V2CrB2P2 [P63/mmc, #194] by r²SCAN → ΔE_f -0.71 eV/atom
TaWO5I [Cm, #8] by HSE → theoretical minimum vertical gap between the valence and conduction bands 1.55 eV
BaFeO3 [P63mc, #186] by r²SCAN+U → mass per unit volume 6.11 g/cm3; vs observed: BaFeO3 (perovskite type): density 6.303 g/cm³ (X-ray cell volume)
kermesite (antimony oxysulfide) by r²SCAN+D4 → mass per unit volume 4.80 g/cm3; vs observed: density 4.5 g/cm³ (kermesite)
MnCr5O16 [P21/c, #14], element: Li by r²SCAN+U → average binding energy of interstitial Li 4.62 eV/atom, mean lithium intercalation potential 4.62 V, volume expansion upon Li insertion -6.2 %, incorporated Li content x (atoms/f.u.) 2, energy above competing phases after full Li insertion 8 meV/atom
TlAgCd2S4 [Pc, #7] by r²SCAN+rVV10 → net magnetic moment μ 0.00 μB per atom
Ca3Cu2O4Cl2 [I4/mmm, #139] by r²SCAN → largest atom-resolved magnetic moment 0.49 μ_B, magnetisation μ_0M 0.00 T, E(lowest non-FM order) − E(FM) -63 meV per magnetic atom
TiCl2F [I41md] by r²SCAN+U+rVV10 → mass per unit volume 2.51 g/cm3, signed distance to the hull of all other phases (positive above) 49 meV/atom
K2Nb5O9 [P4/mmm, #123] by r²SCAN → ΔE_f -2.56 eV/atom
Ba3Ho4O9 [R3] by HSE (remark: 4f levels left out) → theoretical minimum vertical gap between the valence and conduction bands 5.12 eV
LiAgBe4 [F-43m, #216] by r²SCAN → mass per unit volume 4.15 g/cm3, signed distance to the hull of all other phases (positive above) 9 meV/atom, cohesive energy 3.32 eV/atom, electronic density of states at the Fermi level N(E_F) 0.16 per eV per atom
BaCdAu2(CN)6 [P1, #1] by GGA-PBEsol → mass per unit volume 4.19 g/cm3
wurtzite aluminium arsenide [P63mc, #186] by r²SCAN+rVV10 → average volume per atom 22.7 Å³/atom; vs observed: AlAs (F-43m): volume 22.67 Å³/atom (diffraction)
rock-salt MgSe [Fm-3m] by r²SCANh → ΔE_f -1.50 eV/atom; vs observed: formation enthalpy -293 kJ/mol (powder, tabulated experimental enthalpy)
ScNiSi [P4/nmm, #129], NM calculation by r²SCAN → ΔE_f -0.82 eV/atom
YCo3Ni2 [P6/mmm, #191] by r²SCAN → net magnetic moment μ 0.97 μB per atom
LiCr2O4 [P21/c] by r²SCAN → ΔE_f -2.31 eV/atom
Cs3LuF6 [P21/c] by r²SCAN → ΔE_f -3.55 eV/atom
silver bismuth ditelluride [R-3m, #166], start: HSE06 by G0W0 from HSE06 → lowest direct HSE06+G0W0 bandgap 1.40 eV, difference between the lowest direct and fundamental band gaps (E_dir − E_g) from G₀W₀ on top of HSE06 1.11 eV; vs observed: AgBiTe2 (rocksalt (B1), Fm-3m): band gap 0.3 eV
MgNi3H [Pm-3m, #221] by r²SCAN → average volume per atom 9.7 Å³/atom
KMoCl6 [P21/m, #11] by r²SCAN+U+rVV10 → average volume per atom 28.0 Å³/atom
AcCoH6 [R-3m], start: HSE06 by GW (G0W0 from HSE06) → theoretical energy gap 3.58 eV
LaPt2Tl [P63/mmc, #194] by r²SCAN → theoretical energy gap 0.00 eV
RuRh3Pd6 [P3m1, #156] by GGA-PBE → net magnetic moment μ 0.00 μB per atom
Ag4Zr2Si3O12 [R-3c] by r²SCAN → ΔE_f -2.38 eV/atom
Cs2GeBrF5 [I4mm, #107] by r²SCAN+rVV10 → net magnetic moment μ 0.00 μB per atom
MgInAlS4 [I-4, #82] by GGA-PBE → ΔE_f -1.00 eV/atom
K2WMoO6 [C2/m] by r²SCAN+U → net magnetic moment μ 0.10 μB per atom
Ti2S [P4/nmm, #129] by GGA-PBE → ΔE_f -0.91 eV/atom
magnesium tellurite [P6322, #182] by r²SCAN+rVV10 → shear modulus G 28 GPa, Young's modulus E 67 GPa
GdSbF6 [R3] by r²SCAN+rVV10 → ΔE_f -3.34 eV/atom
KTaB2O6 [Pmn21] by GGA-PBE → net magnetic moment μ 0.00 μB per atom